According to r²SCAN, sodium hexafluoroarsenate(V) (NaAsF6) [R-3] has a V/N of 13.1 A^3/atom.

When unstrained LaPtSn (Pnma) is measured, the volume is 23.63 Å³/atom (diffraction). At the rMS-RPBEl level, LaPtSn [P-6m2] (-1.2% biaxial strain in the (11-20) plane) shows a V/N of 24.5 A^3/atom.

According to r2SCAN0, K2GeH6 [Fm-3m] has a V/N of 13.4 A^3/atom.

At the HSE03 level, NbAu2Ga [Cmmm] shows a V/N of 17.1 A^3/atom.

According to r2SCAN+rVV10, MgFeF6 [R-3] (+2.4% equibiaxial strain in (0001)) has a V/N of 11.9 A^3/atom.

At the PBEsol level, CaPN [P21/m] shows a V/N of 16.3 A^3/atom.

At the HSE06 level, MgCd2SeSTe [Cm] (+1% equibiaxial strain in (001)) shows a V/N of 29.1 A^3/atom.

According to PBEsol, CrAl [Pm-3m] (remark: not the ground state) has a V/N of 13.5 A^3/atom.